With DSH, we obtain for iodine replacing chlorine in Au1 Cl1 (space group I41/amd, no. 141) (6.25% I substitution) a theoretical maximum gap around the Fermi energy of 4.269 eV and a theoretical HOMO-LUMO gap of 4.269 eV.

With DD-r2SCANH, we obtain for a neutral bromine vacancy in Br1 Ca2 H3 (space group P-3m1, no. 164) (supercell of 54 atoms) a theoretical maximum gap around the Fermi energy of 1.886 eV, a theoretical HOMO-LUMO gap of 1.886 eV, a net spin magnetization integrated over the cell of 1 Bohr magnetons and a largest local spin magnetic moment μ_spin of 0.016 Bohr magnetons.

With TM, we obtain for a neutral Ni vacancy (11-fold site) in Ta2Ni5 (space group C2/c) (28-atom cell) an average DOS within approximately ±0.4 eV of the Fermi level of 0.869 states/eV per atom.

With DFT-LDA, we obtain for copper replacing zinc (next to 4 Se) in ordered ZnS0.25Se0.75 (space group P-4m2, no. 115) (substitution level 1/16) (remark: doubtful: it includes the strain energy of another functional's geometry) an energy of substitution of 1.5 eV.

Calculations on Mn1 S6 Ta2 (space group C2/m, no. 12) with r2SCAN+D3(BJ) yield an E_f of -1.1 eV/atom.

Calculations on Co2 Nb1 Ti3 (space group P4/mmm, no. 123) with DFT-LDA yield a theoretical electronic band gap of 0.0 eV.

Calculations on the (001) surface plane of Eu1 Ni1 Si2 (space group Cmcm, no. 63) (4.0-Å-thick slab) with DFT (PBEsol) (remark: not the ground state) yield a work function φ of 3.7 eV.

With r2SCAN meta-GGA, we obtain for bromine replacing oxygen (site 1 of 4) in K2 O6 Si2 Zn1 (space group C2221, no. 20) (substitution level 1/24) an a of 6.508 Å, a length of lattice vector b of 9.608 Å, a c of 10.73 Å, a ⟨d_NN⟩ (dopant site, 2-fold coordination) of 2.511 Å and a change in average atomic volume of 6.987 %.

Calculations on the (11-20) surface plane of Pt1 Te1 Y2 (space group R3m, no. 160) (8.3-Å-thick slab) with r2SCAN meta-GGA yield a γ_surf of 1.0 J m-2.

Calculations on the (101) surface plane of Ag9 Cu1 (space group P4/mmm, no. 123) (8.5-Å-thick slab) with BEEF-vdW (remark: doubtful: it includes the strain energy of another functional's geometry) yield a γ_surf of 0.9 J m-2.

Calculations on a neutral copper vacancy in Cu2 Ta3 (space group I4/mmm, no. 139) (supercell of 25 atoms, under copper-rich conditions) with SG4 (remark: doubtful: it includes the strain energy of another functional's geometry) yield a defect formation enthalpy ΔH_f of 1.8 eV.

With PET-OMat-S (machine-learned potential), we obtain for Ca6 S3 Se1 Te2 (space group C2, no. 5) an E_f of -1.9 eV/atom.

With BEEF-vdW, we obtain for a (110) surface slab of ordered Sr1.5Ca0.5Zn (ca. 8 Å thick, outermost calcium exchanged for barium) a work function φ of 2.8 eV.

Calculations on Au1 Ba1 Ga1 Zn2 (space group I4mm, no. 107) with vdW-DF3-opt1 yield an average DOS within approximately ±0.4 eV of the Fermi level of 0.500 states/eV per atom.

With AM05, we obtain for a neutral silver antisite on the gold site (site 4 of 5) in Ag3 Au12 Pd1 (space group P4/mmm, no. 123) (supercell of 32 atoms) an average DOS within approximately ±0.4 eV of the Fermi level of 0.303 states/eV per atom.

Calculations on CrMoRu6 (space group P-6m2) with HSE06 hybrid DFT yield a theoretical electronic band gap of 0.0 eV.

Calculations on a neutral calcium antisite on the titanium site in Ca1 O3 Ti1 (space group R-3, no. 148) (40 atoms per supercell, pure elements as reference) with HSE06 hybrid DFT yield a defect formation enthalpy ΔH_f of 7.3 eV.

With HSE06 hybrid DFT, we obtain for La1 Ni4 Sc1 (space group F-43m, no. 216) an average DOS within approximately ±0.4 eV of the Fermi level of 0.371 states/eV per atom.

Calculations on the (10-10) surface plane of Al2 In3 Ti3 (space group P-62m, no. 189) (6.4-Å-thick slab) with MS0 yield an average DOS within approximately ±0.2 eV of the Fermi level of 0.803 states/eV per atom.

Calculations on gallium replacing copper in delafossite YCuO2 (space group R-3m, no. 166) (substitution level 1/13) with PET-OMat-S (machine-learned potential) yield an energy of substitution of 0.0 eV.

With DFT (PBEsol), we obtain for Ag3 F1 S2 Se1 Te1 (space group Cm, no. 8) a volume of 23 Å³/atom.

Calculations on La substituting for Sr (12-fold site) in Sr3Pt4Ge2 (space group C2/m) (1 in 9) with mBEEF (remark: doubtful: it includes the strain energy of another functional's geometry) yield an energy of substitution of -0.8 eV.

Calculations on Fr2 Li3 Na1 P2 (space group Pm, no. 6) with r2SCAN meta-GGA yield an effective mass of electrons of 0.20 m_e.

Calculations on vanadium replacing cadmium in Ag2 Cd1 S4 Si1 (space group Pmn21, no. 31) (substitution level 1/4) with r2SCAN meta-GGA yield an energy of substitution of 0.1 eV.

With r2SCAN+SOC, we obtain for CaPtGe (space group P21/c) (remark: doubtful: it includes the strain energy of another functional's geometry) an E_f of -0.9 eV/atom.

With HSE06 hybrid DFT, we obtain for Ag3 Au1 Se2 (space group R32, no. 155) a theoretical maximum gap around the Fermi energy of 0.623 eV and a theoretical HOMO-LUMO gap of 0.623 eV. In the lab, Ag3 Au1 Se2 (I4132) shows a band gap of 0.9 eV (powder, diffuse reflectance).

With HSE06 hybrid DFT, we obtain for nitrogen replacing silicon (site 1 of 7) in ordered Sn0.3Si0.7 (space group Imm2, no. 44) (substitution level 1/21) an average DOS within approximately ±0.4 eV of the Fermi level of 0.128 states/eV per atom.

Calculations on manganese replacing boron in c-BN (substitution level 1/27) with r2SCAN meta-GGA (remark: doubtful: differences from other cells or methods may come from unequal k-meshes, smearings or other settings) yield a largest local spin magnetic moment μ_spin of 3.062 Bohr magnetons.

With PET-OMat-S (machine-learned potential), we obtain for half-Heusler MnPtSn (space group F-43m, no. 216) a bulk modulus K of 110 GPa.

With DFT (PBEsol), we obtain for Co5 Cu1 (space group P-6m2, no. 187) an E_f of 0.0 eV/atom.

With DFT (PBEsol), we obtain for Ag1 Fe1 O2 (space group C2/c, no. 15) an a of 12.77 Å, a length of lattice vector b of 2.736 Å, a c of 5.160 Å, a ρ of 7.511 g/cm³, an average nearest-neighbor distance ⟨d_NN⟩ of 1.967 Å and an interaxial angle β in the conventional cell of 106.2 degrees. Experiment gives Ag1 Fe1 O2 (delafossite, R-3m) a density of 6.39 g/cm³ (single crystal, Berman balance in toluene).

With r2SCAN meta-GGA, we obtain for chlorine replacing sulfur in Cu1 In3 P2 S2 (space group P-4m2, no. 115) (substitution level 1/8) an energy of substitution of 0.7 eV.